DFT results

We ran SCAN on rock-salt hafnium nitride (-3% (001) biaxial strain) and found that its cell volume per atom is 10.8 Å³/atom. As measured, unstrained HfN (Fm-3m) has a volume of 11.53 Å³/atom (diffraction).

We ran DFT (r2SCAN) on La5Bi3 (space group P63/mcm) (remark: doubtful) and found that its density of states within about 0.4 eV of the Fermi energy is 0.960 states/eV per atom.

We ran DFT (LDA) on ordered W0.25Mo0.75N (space group P3m1, No. 156) (P3m1 chemical order, 6% hetero-pairs) and found that its cell volume per atom is 9.7 Å³/atom.

We ran AM05 on HfZr5N6 (space group C2/m) (+2% biaxial strain in the (100) plane) and found that its calculated energy gap is 0.00 eV.

We ran DFT (PBEsol) on Al7 Mo6 (space group R-3m, No. 166) (-0.8% [11-20] uniaxial strain) and found that its c-axis lattice parameter is 26.34 Å, its theoretical density is 6.690 g cm⁻³, its ⟨dNN⟩ is 2.530 Å, its minimum first-shell coordination distance d_min of Al is 2.453 Å, its longest Al–X distance (X = first-shell neighbor) is 2.982 Å and its average Poisson strain is 0.179 %.

When BaSrTi2O6 (space group P4mm) is calculated with r2SCAN+rVV10, the calculated energy gap is 2.25 eV. Experiment gives BaSrTi2O6 (alloy, Pm-3m) a band gap of 3.46 eV (film, optical absorption edge).

We ran PBE0 on calcium nitride hydride (space group P-3m1, No. 164) (-2% [0001] uniaxial strain) and found that its calculated energy gap is 3.20 eV.

We ran DFT (r2SCAN) on BC8 germanium (remark: doubtful: it includes the strain energy of another functional's geometry) and found that its energy per atom referenced to the P63/mmc structure is 157.6 meV atom⁻¹.

We ran MACE-MPA-0+D3(BJ) (machine-learned potential) on O9 Pb3 Ti2 Zr1 (space group P4/mmm, No. 123) and found that its E_f is -2.51 eV per atom.

We ran DFT (r2SCAN) on YLaAl2O6 (space group P-3m1) and found that its theoretical density is 4.979 g cm⁻³, its ⟨dNN⟩ is 1.944 Å, its a-axis length is 3.578 Å, its c-axis lattice parameter is 11.37 Å and its mean distance d_avg of the 6 nearest atoms from the La site is 2.367 Å.

When C2 Hf1 Si1 (space group P63mc, No. 186) (-0.75% (0001) biaxial strain) is calculated with DFT (PBEsol), the cell volume per atom is 12.9 Å³/atom.

We ran DFT (PBE) on Hf2 Mn4 Si7 Tm2 (space group I4/mmm, No. 139) and found that its cell volume per atom is 15.2 Å³/atom.

When Ag1 S2 V1 (space group C2/m, No. 12) (at the lattice parameters of AgCrS2) is calculated with DFT (PBEsol), the density of states within about 0.4 eV of the Fermi energy is 0.649 states/eV per atom and the highest spin moment of any atom is 1.209 Bohr magnetons.

We ran B3LYP on In2PSb (space group P3m1) (remark: doubtful: the k-mesh, or the interpolation on it, may be too coarse) and found that its calculated lowest direct bandgap is 0.530 eV.

When ordered CaCl1.5Br0.5 (space group P-6m2, No. 187) is calculated with PET-OMAD-S+D3(BJ) (machine-learned potential), the minimum optical phonon frequency ω_min at the Γ point (imaginary modes negative) is 28.90 cm⁻¹.

When C6 Si5 V1 (space group P3m1, No. 156) (spins antiparallel between neighbouring (0001) planes) is calculated with DFT (LDA), the net spin moment is 0.00 μ_B/atom.

We ran HSE06@PBE on a nanosheet of I1 P1 Zr1 (+1% in-plane biaxial strain) and found that its calculated lowest direct bandgap is 2.855 eV.

We ran PET-OMAD-S (machine-learned potential) on B1 P2 Sc1 (space group Amm2, No. 38) and found that its cell volume per atom is 15.5 Å³/atom.

We ran DFT (PBE) on Ni1 Pd1 Pt2 (space group Pmmm, No. 47) and found that its a-axis length is 2.748 Å, its unit-cell parameter b is 3.807 Å, its c-axis lattice parameter is 5.535 Å, its theoretical density is 15.92 g cm⁻³, its ⟨dNN⟩ is 2.686 Å and its minimum first-shell coordination distance d_min of Pd is 2.748 Å.

We ran GW (G₀W₀@PBE) on ordered Sn0.5Si0.5O2 (space group Cmmm, No. 65) (-1.5% (001) biaxial strain, out-of-plane dimension fixed) and found that its calculated lowest direct bandgap is 4.676 eV.

We ran PW91 on BaNi2N2O8 (space group R-3) (remark: doubtful: it includes the strain energy of another functional's geometry) and found that its E_f is -0.74 eV per atom.

When Cu2Al3 (space group P-3m1) (+1.6% biaxial strain in the (0001) plane) is calculated with DFT (PBE), the out-of-plane strain normal to (0001) is -0.643 %.

When Al5 Bi1 P4 (space group I-4, No. 82) is calculated with revPBE+D3, the cell volume per atom is 22.4 Å³/atom.

When In3Cu5O4 (space group C2/m) is calculated with SCAN, the density of states within about 0.4 eV of the Fermi energy is 0.221 states/eV per atom.